Calculated properties

compound	symmetry	system	functional	remark	result	observed
cubic trinickel silicide (Ni3Si)	Pm-3m	-	AM05	-	density of states within about 0.2 eV of the Fermi level 0.550 states/eV per atom; mean Fermi velocity 1.495 10⁵ m/s	-
trigonal TiNb2Si2C5	P3m1	-	GGA-PBEsol	-	volume 12.2 Å³ per atom	-
tetragonal Sc8Zr2LiZn	I4/mmm	-	vdW-DF-cx	-	density of states within about 0.4 eV of the Fermi level 1.415 states/eV per atom	-
monoclinic Ca5S4Se	C2/m	-	DFT-LDA	-	bulk modulus 64 GPa	-
cubic CaLa2O4	Fd-3m	-	r²SCAN	-	density 4.862 g/cm³; mean distance to the nearest neighbour 2.389 Å; lattice constant a 10.14 Å; mean distance from the La site to its 6 nearest neighbours 2.441 Å	-
monoclinic Ga3PAsSb	Cm	-	r²SCAN	-	density 5.095 g/cm³; mean distance to the nearest neighbour 2.429 Å; lattice constant a 13.47 Å; lattice constant b 4.065 Å; lattice constant c 5.747 Å; β of the conventional cell 115.2 °	-
orthorhombic FrRb3TeSe	I212121	-	PET-MAD-S 1.6 (machine-learned potential)	-	energy of mixing from FrRb3Te2 and FrRb3Se2 in the P-4m2 structure 5.621 meV/atom	-
chalcopyrite lithium gallium diselenide	-	-	DFT-LDA	-	volume 22.3 Å³ per atom	LiGaSe2 (Pna21): volume = 22.98 Å³/atom (diffraction)
cubic Rb2PoCl6	Fm-3m	-	DFT-LDA	-	lowest optical phonon at the zone centre (negative if imaginary) -35.53 cm⁻¹	-
chalcopyrite magnesium silicon arsenide	I-42d	-	r²SCAN	-	elastic constant C44 47.81 GPa; Poisson's ratio (Hill average) 0.289; longitudinal speed of sound in a polycrystal 5.529 km/s; transverse speed of sound in a polycrystal 3.012 km/s; elastic Debye temperature 349.9 K	-
monoclinic La3Bi6SbAs2	C2/m	under biaxial strain of +1% in the (010) plane	MVS	-	density of states within about 0.4 eV of the Fermi level 0.556 states/eV per atom	-
cubic CuAuSn	F-43m	-	SevenNet-0 (machine-learned potential)	-	formation energy -0.01 eV per atom	-
trigonal YTlSnI6	P312	at the lattice parameters of YTlGeI6	DFT-LDA	-	theoretical band gap 2.09 eV	-
orthorhombic B2NP	Pmc21	under biaxial strain of -1.2% in the (100) plane	TASK	-	theoretical band gap 1.19 eV	-
tetragonal MgGa2SiSb4	I-42m	-	r2SCAN+D3(BJ)-ATM	-	hole mass (harmonic mean over directions) 0.121 m_e	-
tetragonal Ba2Ag	I4/mmm	-	GGA-PBEsol	-	lowest optical phonon at the zone centre (negative if imaginary) 54.84 cm⁻¹	-
monoclinic Ti2TaNbCu8	C2/m	-	PET-OMat-S (machine-learned potential)	-	transverse speed of sound in a polycrystal 2.784 km/s; elastic Debye temperature 388.5 K	-
tetragonal lanthanum orthovanadate (LaVO4)	I41/a	initial structure: I41/a	GGA-PBEsol	-	theoretical band gap 3.04 eV	LaVO4 (monoclinic monazite, P21/c): band gap = 3.5 eV (powder)
triclinic Na3LuBrCl5	P1	-	GGA-PBEsol	-	volume 26.5 Å³ per atom	-
rhombohedral SnGeSeTe	R3m	under biaxial strain of +3% in the (0001) plane	BEEF-vdW	-	theoretical band gap 0.69 eV	-
tetragonal Sc2FeAuC	P4/mmm	under 4 GPa pressure	r²SCAN	-	lattice constant a 4.539 Å; lattice constant c 3.587 Å; density 7.969 g/cm³; mean distance to the nearest neighbour 2.204 Å; mean distance from the Fe site to its 2 nearest neighbours 1.794 Å	-
Rb2InScS4	P2/m	-	r2SCAN+D3(BJ)-ATM	-	static dielectric constant 13.0	-
rhombohedral Ga5N2As3	R3m	-	MACE-MPA-0 (machine-learned potential)	without LO-TO splitting	highest zone-center phonon frequency 555 cm⁻¹	-
tetragonal BaCaO2	P4/mmm	-	r²SCAN	-	volume 18.0 Å³ per atom	-